Calculated properties

Crystal	Symmetry	System	Theory	Remark	Highest zone-center phonon frequency [cm⁻¹]	experiment
rhombohedral Sb2Te3	-	-	DFT (LDA)	without LO-TO splitting	166	highest zone-centre phonon 165 cm⁻¹ (rhombohedral, Raman spectroscopy)
RbCoF3	Pm-3m	-	revPBE	without LO-TO splitting	289	highest zone-centre phonon 372.6 cm⁻¹ (infrared reflectivity fit)
wurtzite InN	P63mc	-	r2SCAN+D3	without LO-TO splitting	580	InN (F-43m): highest zone-centre phonon 457 cm⁻¹ (film, Raman scattering)
rock-salt CaS	-	-	rev-vdW-DF2	without LO-TO splitting	231	highest zone-centre phonon 229 cm⁻¹ (single crystal, infrared reflection)
rhombohedral CrBr3	-	-	BLYP	it relaxed far from the starting structure; without LO-TO splitting	276	highest zone-centre phonon 278 cm⁻¹ (rhombohedral BiI3 type, single crystal, Raman spectroscopy)
EuKGeS4	P21	-	PBE+D3	without LO-TO splitting	400	-
cubic ZrBaO3	Pm-3m	-	vdW-DF2	without LO-TO splitting	466	highest zone-centre phonon 516 cm⁻¹ (cubic perovskite, single crystal, infrared reflectivity with Kramers-Kronig analysis)
ZnTe	F-43m	-	revPBE	without LO-TO splitting	161	highest zone-centre phonon 177 cm⁻¹ (zinc blende, single crystal, 300 K, off-resonance Raman)
Al5Y3O12 garnet	-	-	revPBE	without LO-TO splitting	818	highest zone-centre phonon 857 cm⁻¹ (garnet, powder, 300 K, Raman spectroscopy)
scheelite-type WBaO4	-	-	BEEF-vdW	without LO-TO splitting	903	highest zone-centre phonon 926 cm⁻¹ (scheelite, single crystal, 300 K, Raman scattering)
zinc-blende GaSb	-	-	revPBE+D3	without LO-TO splitting	227	highest zone-centre phonon 225.6 cm⁻¹ (zinc blende, Raman scattering)
SnCoCu2S4	I-42m	-	AM05	without LO-TO splitting	330	-
alpha-Na3PS4	-	-	revTPSS	without LO-TO splitting	550	highest zone-centre phonon 570 cm⁻¹ (powder, 100 K, Raman)
rock-salt SnTe	Fm-3m	-	vdW-DF-cx	without LO-TO splitting	32	zone-centre TO phonon 3.2 meV (rock salt, 4 K)
rock-salt NaCl	Fm-3m	-	BEEF-vdW	without LO-TO splitting	156	NaCl (Fm-3m): highest zone-centre phonon 164 cm⁻¹ (film, far-infrared transmission)
ilmenite-type TiNiO3	-	-	DFT-r2SCAN	without LO-TO splitting	695	highest zone-centre phonon 705 cm⁻¹ (powder, Raman spectroscopy)
NaCl-type TmTe	-	explicit 4f valence electrons	LDA+U	without LO-TO splitting	117	zone-centre TO phonon 115 cm⁻¹ (IR reflectivity)
Ti3GeC2 MAX phase	-	-	vdW-DF2	without LO-TO splitting	612	highest zone-centre phonon 664 cm⁻¹ (highest Raman-active mode, A1g, Raman spectroscopy)
spinel Ga2ZnO4	-	-	r2SCAN0	without LO-TO splitting	746	highest zone-centre phonon 714 cm⁻¹ (Raman)
cubic diamond (C)	-	-	DFT-PBEsol	without LO-TO splitting	1306	highest zone-centre phonon 1332 cm⁻¹ (diamond, single crystal, T2g, Raman)
3C-GaP	-	-	BLYP	without LO-TO splitting	327	highest zone-centre phonon 366 cm⁻¹ (300 K, infrared reflectivity)
delafossite CuLaO2	-	-	SCAN	without LO-TO splitting	658	highest zone-centre phonon 652 cm⁻¹ (3-layer polytype, powder, Raman)
Ruddlesden-Popper TiSr2O4	-	-	vdW-DF2	without LO-TO splitting	520	highest zone-centre phonon 578 cm⁻¹ (powder, Raman)
MnBaO3	P63mc	-	RPBE	without LO-TO splitting	630	highest zone-centre phonon 660 cm⁻¹ (single crystal, 295 K, Raman)